Calculated properties

We ran HSE06 on cubic chromium monogermanide (P2_13, #198) (+1.5% biaxial strain in the (001) plane) and found that its magnetic moment is 1.8 μ_B/atom. Measurements on V2Lu2O7 (Fd-3m) find a net moment of 0.176 μB/atom (at 5 K, by magnetisation measurements, on a polycrystal). When pyrochlore V2Lu2O7 (Fd-3m, #227) is calculated with BLYP, the magnetic moment is 0.2 μ_B/atom. When CsVTe2 (C2/c) is calculated with r²SCAN, the magnetic moment is 0.5 μ_B/atom. We ran PBEsol on rhombohedral MnPbF6 (R-3, #148) (on the lattice of PbReF6) and found that its magnetic moment is 0.4 μ_B/atom. When CeAg2Ga (Fm-3m) is calculated with PBEsol+D3, the magnetic moment is 0.1 μ_B/atom. When trigonal IrBaAsO6 (P312, #149) is calculated with HSE06, the magnetic moment is 0.2 μ_B/atom. We ran HSE06 on EuY2O4I (P4/mmm) and found that its magnetic moment is 0.8 μ_B/atom. We ran r²SCAN on Pd3FeAg2 (P4/mmm) and found that its magnetic moment is 0.7 μ_B/atom. We ran LDA on stannite-type CuMn2InSe4 (I-42m) (-2.25% biaxial strain in the (001) plane) and found that its magnetic moment is 0.0 μ_B/atom. When tetragonal GaEr2La (P4/mmm, #123) is calculated with r2SCAN+SOC, the magnetic moment is 1.5 μ_B/atom. We ran PBEsol+SOC on cubic Ag3CrS4 (P-43m, #215) (on the lattice of CrAg3Se4) and found that its magnetic moment is 0.1 μ_B/atom. When monoclinic sodium nickel oxide (P2_1/c, #14) is calculated with HSE06, the magnetic moment is 0.2 μ_B/atom. When tetragonal Mn2GeS4 (I-42m, #121) (on the lattice of Mn2GeSe4) is calculated with TASK, the magnetic moment is 0.0 μ_B/atom. We ran PBEsol on monoclinic CrLi2OF5 (Cm, #8) and found that its magnetic moment is 0.1 μ_B/atom. We ran r²SCAN on cubic antiperovskite AgMn3N (remark: not the ground state) and found that its magnetic moment is 2.2 μ_B/atom. We ran PBEsol on tetragonal Ga2Mn2YC (P4/mmm, #123) (-1% uniaxial strain along [100]) and found that its magnetic moment is 0.3 μ_B/atom.